D8m Mo5Si3 by DFT-PBE -> lattice parameter a 9.688 angstrom, cell length c 4.915 angstrom, calculated density 8.122 g cm⁻³, mean nearest-neighbor separation 2.519 angstrom, shortest bond length from Mo to its first coordination sphere 2.457 angstrom, maximum first-shell Mo–neighbour separation r_max 3.249 angstrom [experiment: a = 9.642, c = 4.905 Å (W5Si3 type), density = 8.1 g/cm³ (tetragonal)]
Fe3Si (space group No. 225) by DFT-PBEsol -> net magnetic moment μ 1.22 μ_B/atom [experiment: saturation moment per atom = 1.2 μB (saturation magnetization)]
rock salt TlI, biaxially strained by -0.5% in the (001) plane by WC -> E(ε) − E(0) 0.396 meV atom⁻¹, average in-plane stress (tensile positive) -0.327 GPa
SrFe2SnO6 (space group P4/mmm) by DFT-PBE -> atomic volume 11.4 Å³ per atom
GeHfSiO6 (space group No. 1) by DFT-r2SCAN -> calculated energy band gap 5.15 eV
InCuO2 (space group No. 160), uniaxial strain ∥ [11-20]: -1.5% by PET-OMAD-S (machine-learned potential) -> atomic volume 13.4 Å³ per atom [experiment: unstrained InCuO2 (R-3m): volume = 13.60 Å³/atom (diffraction)]
ordered Ge0.5Si0.5C (space group No. 160) by DFT-PBEsol -> formation energy per atom 0.06 eV/atom
ordered GaP0.4As0.6 (space group No. 119) by DFT-PBE -> calculated energy band gap 1.17 eV [experiment: GaP0.4As0.6 (alloy, F-43m): band gap = 1.91 eV (300 K)]
MoHfP (space group No. 189) by DFT-PBE (remark: doubtful: it includes the strain energy of another functional's geometry) -> formation energy per atom -0.96 eV/atom
SiC (space group No. 187), biaxially strained by +1.2% in the (0001) plane by DFT (LDA) -> lowest zone-center optical phonon frequency (negative if imaginary) 67.90 1/cm
IrMnTi2 (space group No. 123) by SevenNet-l3i5 (machine-learned potential) -> atomic volume 14.5 Å³ per atom
V2C (space group No. 227) by DFT (LDA) -> atomic volume 10.5 Å³ per atom [experiment: V2C (Pbcn): volume = 10.99 Å³/atom (diffraction)]